DFT results

formula, symmetry, case, theory, result, lab value
Y3PbC, Pm-3m, -, PBE, average volume per atom 23.8 Å³/atom, -
MnRhIr, P4/mmm, -, r2SCAN, max. atomic moment 3.61 μB; saturation magnetization 0.00 T; modulus of the electron spin polarization P(EF) 0.0 %; energy advantage of parallel spin alignment over the best alternative arrangement -243.8 meV per magnetic atom, -
RbGaBr4, I4_1/a, -, r2SCAN+rVV10, E_form -1.35 eV atom⁻¹, -
Gd2Pd4PtHg, P4/mmm, -, r2SCAN, magnetic moment per atom 0.01 Bohr magnetons per atom, -
NaRhCd3, P-3m1, -, r2SCAN+rVV10, magnetic moment per atom 0.00 Bohr magnetons per atom, -
CsCrO3Cl, R3m, -, PBE, magnetic moment per atom 0.00 Bohr magnetons per atom, -
CaRe2O6, P2_1/c, -, r2SCAN, magnetic moment per atom 0.00 Bohr magnetons per atom, -
anticotunnite Li2O, -, -, r2SCAN, average volume per atom 7.6 Å³/atom, Li2O (Fm-3m): volume = 8.22 Å³/atom (diffraction)
LaAuSi, I41md, -, PBE, mass density 8.56 g/cm3; crystal binding energy relative to isolated atoms 4.79 eV atom⁻¹; DOS at the Fermi level 0.77 per eV per atom, -
chalcopyrite AgInTe2, -, -, HSE06, theoretical direct gap Eg^dir 0.99 eV; mass density 5.80 g/cm3; E_compound − E_competing phases -63 meV atom⁻¹, "smallest direct gap = 1.12 eV (300 K, absorption), density = 6.12 g/cm³ (chalcopyrite, X-ray)"
ScCuZn, Amm2, -, r2SCAN, magnetic moment per atom 0.00 Bohr magnetons per atom, -
SrLu2O4, Cmcm, start: r²SCAN, GW (G0W0@r2SCAN), theoretical band gap 5.29 eV, -
Ni7Rh4H4, C2/m, -, r2SCAN, max. atomic moment 0.85 μB; saturation magnetization 0.63 T; modulus of the electron spin polarization P(EF) 70 %; energy advantage of parallel spin alignment over the best alternative arrangement 67 meV per magnetic atom, -
Li2BaSi6O14, P2, -, r2SCAN, mass density 2.87 g/cm3; crystal binding energy relative to isolated atoms 6.10 eV atom⁻¹, -
Ca(OH)2·H2O, Pm, -, r2SCAN, magnetic moment per atom 0.00 Bohr magnetons per atom, -
Rb2O, Pnma, -, an optimally tuned hybrid with spin-orbit coupling, theoretical band gap 4.02 eV, -